Simulation summary

Within HSE, antiferroelectric ZrPbO$_3$ ((001) biaxial strain, ε = +3%) is found to have a computed min. direct gap of 3.847 eV, a hole effective mass m$_h$* harmonically averaged over directions of 0.650 m_0, a strain-induced change in total energy of 15.46 meV atom⁻¹ and a ⟨σ$_∥$⟩ (tension positive) of 5.109 GPa.

Within HSE06+D3(BJ), WO$_2$ in R3m is found to have a computed min. direct gap of 2.317 eV.

Within HSE06+D3, C$_{14}$H$_{14}$N$_4$O$_6$ in P$\bar{1}$ (under uniaxial strain of +2.4% in the [010] direction) is found to have a computed min. direct gap of 3.571 eV, a strain-induced change in total energy of 0.139 meV atom⁻¹ and a uniaxial stress (+ tensile, − compressive) of 0.396 GPa.

Within GW (G₀W₀@r²SCAN), Ga3VO7 in R3m is found to have a computed min. direct gap of 5.758 eV.

Within rSCAN, Sn$_3$Zr$_2$Se$_{10}$ in C2/m (under uniaxial strain of -1.6% in the [010] direction) is found to have a computed min. direct gap of 0.906 eV.

Within DD-PBE0, HfTeHI in R3m (under +6.75% shear between [1$\bar{1}$00] and [0001]) is found to have a computed min. direct gap of 2.574 eV.

Within HSE, CdSnO3 in R-3c is found to have a computed min. direct gap of 2.465 eV and a median photon energy hν for optical transitions of 9.876 eV. As measured, CdSnO3 (Pnma) has a band gap of 3.0 eV (powder).

Within HSE, ZnLiSeH in R$\bar{3}$m is found to have a computed min. direct gap of 3.443 eV.

Within HSE12s, a sheet of Sn2SeTe (+2% biaxial strain in its plane) is found to have a computed min. direct gap of 1.383 eV and a hole effective mass m$_h$* harmonically averaged over directions of 0.289 m_0.

Within evGW0@r²SCAN, SnIBr$_2$ in C2/m ((001) biaxial strain, ε = -1%) is found to have a computed min. direct gap of 4.577 eV.

Al$_2$MgO$_4$ in R3m (-3.6% [11$\bar{2}$0] uniaxial strain, lateral dimensions fixed) was studied in HSE, where its computed min. direct gap equals 6.812 eV, its hole effective mass m$_h$* harmonically averaged over directions equals 1.702 m_0, its strain-induced change in total energy equals 15.26 meV atom⁻¹ and its uniaxial stress (+ tensile, − compressive) equals -14.87 GPa.

Within HISS, C$_{32}$H$_{30}$O$_8$S$_2$ in P$\bar{1}$ (at p = 1.5 GPa) is found to have a computed min. direct gap of 1.273 eV and a hole effective mass m$_h$* harmonically averaged over directions of 6.072 m_0.

FeC$_6$Ge$_2$N$_6$ in P$\bar{3}$ (at p = 1 GPa) was studied in DD-RSH-CAM (remark: doubtful: the cells may differ in a second way, such as a distortion that only some of them made, so their differences needn't come from the stated change), where its computed min. direct gap equals 6.439 eV.

BiSr$_4$Br$_5$ in C2/m was studied in r²SCAN, where its computed min. direct gap equals 1.637 eV.

Within B3PW91, ZrHfO$_6$ in Pm is found to have a computed min. direct gap of 5.715 eV and a median photon energy hν for optical transitions of 11.51 eV.

Mn$_2$GeSe$_4$ in I$\bar{4}$2m (-2.4% [001] uniaxial strain, lateral dimensions fixed) was studied in HSE12s, where its computed min. direct gap equals 2.408 eV and its maximum local spin moment equals 4.422 μB.